- WRu₂Ag (space group Ama2, no. 40): WC average DOS within approximately ±0.2 eV of the Fermi level 0.806 states/eV per atom
- nickel disilicide (space group Pnnm, no. 58): HSE06 calculated VBM–CBM gap 0.00 eV
- CdZn₂SeTe₂ (space group Imm2, no. 44): HSE06 calculated VBM–CBM gap 1.61 eV
- Ba₃SrTa₂O₉ (space group P3̄m1, no. 164), biaxial ε_∥ = -2%, (0001) plane: HSE06 calculated lowest direct bandgap 5.057 eV
- Ti2AgAl3 (space group Cmmm), +1.5% biaxial strain in the (010) plane, other dimensions held: r2SCAN lowest zone-centre optic mode frequency (negative when imaginary) 108.4 1/cm
- SrInGeH (space group P3m1, no. 156): PBEsol (remark: doubtful) mean electronic dielectric constant ε_∞ 17.29, n_avg (long-wavelength limit, mean over directions) 4.159
- InAl4P5 (space group R3m): MS0 m_e* 0.35 m_0
- Hf₂Nb₂CN₃ (space group Pmm2, no. 25): PBEsol (remark: without LO-TO splitting) top zone-centre optical mode 637 1/cm
- MgZnHfTiN₄ (space group P2/m, no. 10), biaxial ε_∥ = +2.4%, (001) plane: r2SCAN largest Hf–ligand distance in the first coordination shell 2.191 Å, ε_zz (z normal to the (001) plane) -1.062 %
- Ti₂TaZn (space group P4/mmm, no. 123): HSE06 (remark: doubtful: it includes the strain energy of another functional's geometry) ΔE_f -0.02 eV atom⁻¹
- TiSTe (space group P3̄m1, no. 164): r2SCAN average DOS within approximately ±0.2 eV of the Fermi level 0.448 states/eV per atom
- Li₄HgN₂ (space group R3̄m, no. 166): r2SCAN directionally averaged lattice thermal conductivity κ_L at 300 K 5.405 W/mK, in-plane (⊥ c) lattice thermal conductivity at 300 K 4.694 W/mK, lattice thermal conductivity parallel to c (300 K) 6.827 W/mK, mean phonon thermal conductivity κ_ph at 300 K, excluding phonon-isotope scattering 5.476 W/mK
- gray selenium: LDA calculated lowest direct bandgap 1.412 eV; vs measured: smallest direct gap = 1.95 eV (at an unstated temperature)
- MgZrBi (space group P4/nmm, no. 129): r2SCAN+SOC volume 24.4 A^3/atom
- ZrAg₄ (space group I4/m, no. 87): PET-OMat-S (machine-learned potential) volume 18.4 A^3/atom
- YIrInGa4 (space group P4/mmm): PBEsol lowest zone-centre optic mode frequency (negative when imaginary) 86.00 1/cm, ab-plane electron-phonon resistivity at 300 K 15.28 μΩ-cm, c-axis ρ_e-ph at 300 K 21.89 μΩ-cm, electron-phonon mass enhancement parameter λ 0.340, mean free path l_e of conduction electrons at 300 K 10.55 nm
- rutile germanium oxide (space group P4₂/mnm, no. 136), shear strain of +3% between the [001] and [110] directions: HSE06 calculated VBM–CBM gap 3.81 eV; vs measured: unstrained GeO2 (rutile, P42/mnm): band gap = 4.68 eV (10 K, optical absorption)
- Mg₄SnTe₅ (space group Immm, no. 71): PBEsol calculated VBM–CBM gap 0.00 eV
- Pb₅Ge₂Si₃ (space group R3m, no. 160): r2SCAN average DOS within approximately ±0.2 eV of the Fermi level 0.429 states/eV per atom
- MgY2ScN (space group P4/mmm): PBEsol basal-plane ρλ 17.72 10⁻¹⁶ Ω m², ρ_0 × λ (∥ c) 24.11 10⁻¹⁶ Ω m², Poisson's ratio ν_H in the Hill approximation 0.216, polycrystalline longitudinal sound velocity 6.181 km/s, v_t (polycrystal) 3.720 km/s, elastic-constant Debye temperature T_D 444.6 K
- CaCoPtO₆ (space group P312, no. 149), in the CaIrPtO₆ lattice: r2SCAN+rVV10 net magnetization 0.33 μB/atom
- BeZn₂S₃ (space group Imm2, no. 44), at a pressure of 3 GPa: LDA calculated lowest direct bandgap 3.011 eV
- Sc₈In₂AlGa (space group Imm2, no. 44): PET-MAD-S 1.6 (machine-learned potential) Hill shear modulus 39.80 GPa, Young's modulus (Voigt–Reuss–Hill average) 99.69 GPa, highest Gamma-point phonon wavenumber of the calculated cell 278.5 1/cm, enthalpy of mixing ΔH_mix from the P6̄m2 end members Sc₄InAl and Sc₄InGa -1.808 meV/atom, Poisson's ratio ν_H in the Hill approximation 0.252, polycrystalline longitudinal sound velocity 5.276 km/s
- CsBiS₂ (space group R3m, no. 160): GW (G0W0 from HSE06) calculated VBM–CBM gap 2.17 eV; vs measured: CsBiS2 (β, CsSbS2 type, P21/c): band gap = 1.43 eV
- Ag₂Zn₃Al₃ (space group R32, no. 155): LDA volume 15.1 A^3/atom
- TiCo₄Cu₃ (space group I4/mmm, no. 139): PBEsol v_t (polycrystal) 2.977 km/s, elastic-constant Debye temperature T_D 443.0 K
- thallium tin triiodide (space group R3̄, no. 148): PBEsol volume 43.6 A^3/atom
- Ga₂Al₂AsSb₃ (space group P3m1, no. 156), biaxial ε_∥ = -2%, (112̄0) plane: PET-MAD-S 1.6 (machine-learned potential) lowest zone-centre optic mode frequency (negative when imaginary) 39.89 1/cm
- palladium monogermanide (space group P2₁3, no. 198): MACE-MPA-0 (machine-learned potential) ΔE_f -0.36 eV atom⁻¹
- Sn₂S₃Te (space group Pm, no. 6), in the W₂S₃Te lattice: r2SCAN+D3(BJ) lowest zone-centre optic mode frequency (negative when imaginary) 59.21 1/cm
- Ba₂As (space group I4/mmm, no. 139): rMS-RPBEl ΔE_f -0.87 eV atom⁻¹
- Al₄PAsSb₂ (space group P4̄m2, no. 115): SevenNet-l3i5 (machine-learned potential) volume 26.3 A^3/atom